{"compound": "CaI2", "space_group": "Pnma", "method": "LDA", "atomic volume [Å3/atom]": 37}
{"compound": "Sr2SnI6", "space_group": "R-3m", "method": "rev-vdW-DF2", "atomic volume [Å3/atom]": 44}
{"compound": "Cs2MnF2I4", "space_group": "I4/mmm", "method": "r²SCAN", "atomic volume [Å3/atom]": 39}
{"compound": "Sr2AgBi", "space_group": "Fm-3m", "method": "r²SCAN", "atomic volume [Å3/atom]": 32}
{"compound": "WIr3Ni4", "space_group": "I4/mmm", "method": "GGA-PBEsol", "atomic volume [Å3/atom]": 12}
{"compound": "Ru7Co", "space_group": "R-3m", "method": "BEEF-vdW", "remark": "doubtful", "atomic volume [Å3/atom]": 14}
{"compound": "TaW4MoN6", "space_group": "P-6m2", "system": "(11-20)-plane biaxial strain: -1.5%", "method": "r²SCAN", "atomic volume [Å3/atom]": 10}
{"compound": "Cs2RbAsF6", "space_group": "Fm-3m", "system": "(110)-plane biaxial strain: -2.4%", "method": "r²SCAN", "atomic volume [Å3/atom]": 20}
{"compound": "CO2", "space_group": "R-3m", "method": "HSE06+D3", "remark": "doubtful: two programs disagree under rVV10", "atomic volume [Å3/atom]": 15, "experiment": "CO2 (Pa-3): volume 14.82 Å³/atom (150 K, diffraction)"}
{"compound": "GaInB6N8", "space_group": "Pmm2", "system": "under 1 GPa", "method": "r2SCAN+rVV10", "atomic volume [Å3/atom]": 10}
{"compound": "Ti2Co3Ir", "space_group": "R-3m", "method": "PET-OMat-S (machine-learned potential)", "atomic volume [Å3/atom]": 13}
{"compound": "SnPtO4", "space_group": "Cmmm", "system": "(100)-plane biaxial strain: +1.5%", "method": "r²SCAN", "atomic volume [Å3/atom]": 12}